Calculated properties

β-silicon nitride by DFT (PBE) -> cell volume per atom 10.6 Å3/atom; vs observed: volume 10.39 Å³/atom (150 K, diffraction)
tetragonal CrMoO$_{6}$ [#123], pressure: 5 GPa by DFT (PBEsol) -> net magnetic moment μ 0.03 μB/atom
orthorhombic InAl$_{5}$As$_{6}$ [#25], in the unit cell of GaAl$_{5}$As$_{6}$ by vdW-DF-C09 -> theoretical minimum direct band gap 1.258 eV
monoclinic Sc$_{5}$AlN$_{6}$ [#12], +1% isotropic strain within the (001) plane by DFT (PBE) -> longest Sc–X distance (X = first-shell neighbor) 2.302 angstrom, (001) out-of-plane strain -0.512 %
trigonal Hg$_{2}$Zn$_{2}$S$_{3}$Se [#156] by DFT (PBEsol) -> E$_{form}$ -0.44 eV atom⁻¹
orthorhombic NbMoReWS$_{8}$ [#25] by r2SCAN+D3(BJ) -> electronic DOS in a window of about ±0.4 eV centered on the Fermi energy 0.332 states/eV per atom
Al₄Cu₂CoIr [No. 35] by DFT (PBE) -> lowest Γ-point phonon frequency excluding acoustic modes (imaginary reported as negative) 98.65 cm-1
AgGaSeTe, sheet, on the lattice of InGaSeTe by DFT (PBE) (remark: doubtful) -> work function 4.79 eV
monoclinic aluminum niobate, uniaxial strain ∥ [001]: +0.5% by DFT (PBEsol) -> theoretical minimum direct band gap 3.822 eV
ZnSnO2 [Pm] by PBE+D3(BJ) -> K$_{0}$ 47 GPa
rhombohedral LuGa$_{2}$AlO$_{6}$ [#146] by DFT (PBE) -> E$_{form}$ -2.51 eV atom⁻¹
tetragonal Cu$_{2}$SnPAs [#99] by DFT (PBE) -> cell volume per atom 20.2 Å3/atom